First-principles data

With HSE06@PBE, we obtain for a 2D sheet of hexagonal boron nitride (BN) in P-6m2, No. 187 (thickness 1 layer) a calculated minimum direct energy gap of 6.092 eV. In experiments on BN (hexagonal (h-BN), P63/mmc), the smallest direct gap is 6.4 eV (film, 300 K, photocurrent spectroscopy).

Calculations on trigonal GeSi5 (11-20) in P3m1, No. 156 (5.9 Å layer with hydrogen surface passivation) with r²SCAN+rVV10 yield a CBM depth below vacuum of 3.24 eV.

Calculations on orthorhombic GeZrO4 (1 0 0) in Cmmm, No. 65 (slab thickness = 13.1 Å) with r²SCAN yield a calculated electronic band gap of 1.63 eV.

Calculations on Ga2AlSb3 in I-4m2 with HSE06@PBE yield a calculated minimum direct energy gap of 0.947 eV.

Calculations on a neutral interstitial H atom in B1 strontium monosulfide (calculated in a cell of 32 atoms) with GGA-PBEsol yield a net magnetic moment of the simulation cell (spin only) of 1 Bohr magnetons and a largest on-site spin moment of 0.490 Bohr magnetons.

Calculations on β-disilver telluride in P21/c, No. 14 with SevenNet-l3i5 (machine-learned potential) yield an average volume per atom of 23.5 Å3/atom. In experiments on it, the volume is 22.58 Å³/atom (295 K, diffraction).

With PBEsol+D3(BJ), we obtain for orthorhombic Zn5S3SeTe (1 0 0) in Imm2, No. 44 (slab thickness = 8.0 Å) an IP of 5.13 eV.

Calculations on rhombohedral B2NP (11-20) in R3m, No. 160 (slab thickness = 8.7 Å) with r²SCAN (remark: doubtful: it includes the strain energy of another functional's geometry) yield a surface energy of 0.45 J/m2.

With GGA-PBEsol, we obtain for the (11-20) surface of hexagonal WO3 in P6/mmm (4.9 Å film) a workfunction of 5.83 eV. Experimentally, WO3 (P21/c) has a work function of 5.7 eV.

Calculations on a neutral interstitial O atom in tetragonal Li2Fe2CS in P4mm, No. 99 (calculated in a cell of 24 atoms) with r²SCAN+rVV10 yield a DOS near EF (about ±0.4 eV) of 0.409 states/eV per atom.

With PW91, we obtain for a neutral Si interstitial in SnSiGe2 in Pm (24-atom cell, from the pure elements) (remark: doubtful: it includes the strain energy of another functional's geometry) an E_f of 2.78 eV.

With HSEsol, we obtain for Al3NPAs in P3m1 a calculated HOMO-LUMO energy gap ΔEHL of 0.065 eV.

Calculations on orthorhombic BaAg2SnS4 (0 0 1) in I222, No. 23 (slab thickness = 12.5 Å) with GGA-PBE yield a surface energy of 0.22 J/m2.

With MS2, we obtain for rhombohedral Pb4GeSeTe4 (11-20) in R3m, No. 160 (slab thickness = 8.8 Å) (remark: doubtful: it includes the strain energy of another functional's geometry) a surface energy of 0.29 J/m2.

With PBE+D3(BJ), we obtain for As substituting for Se (next to 2 Ti and 1 Zr) in ZrTiSe2Te2 in Pm (1 in 8) a DOS near EF (about ±0.4 eV) of 0.351 states/eV per atom.

Calculations on orthorhombic SnSeS in Imma, No. 74 with HSE06@PBE yield a calculated electronic band gap of 1.07 eV. In experiments on SnSeS (alloy, P-3m1), the band gap is 1.59 eV (nanostructure, diffuse reflectance).

Calculations on monoclinic MoSeTe in Cm, No. 8 with vdW-DF yield a calculated electronic band gap of 0.57 eV.

With r²SCAN, we obtain for cubic Sc4Au4SnGe3 in P-43m, No. 215 a bulk modulus K of 106 GPa.

Calculations on rhombohedral HfSSe in R3m, No. 160 with PBE0@PBE yield a calculated electronic band gap of 1.54 eV.

With GGA-PBEsol, we obtain for 3C-carborundum in F-43m, No. 216 a maximum phonon frequency at Γ (simulation cell) of 812.2 cm^-1.

Calculations on cotunnite-type calcium dihydride with GGA-PBE yield a formation enthalpy of -0.56 eV atom⁻¹. Experiment gives it a formation enthalpy of -186.2 kJ/mol (298 K).

Calculations on the (11-20) surface of Mo3CrN4 in P-6m2 (5.6 Å film) with GGA-PBE (remark: doubtful) yield a DOS near EF (about ±0.2 eV) of 0.637 states/eV per atom.

With GGA-PBEsol, we obtain for Cd2SSe in P3m1 a calculated electronic band gap of 0.66 eV.

Calculations on a neutral Hf vacancy (4-fold site) in Hf5SiN8 in F-43m (28-atom cell) with LDA yield a net magnetic moment of the simulation cell (spin only) of 2 Bohr magnetons and a largest on-site spin moment of 0.173 Bohr magnetons.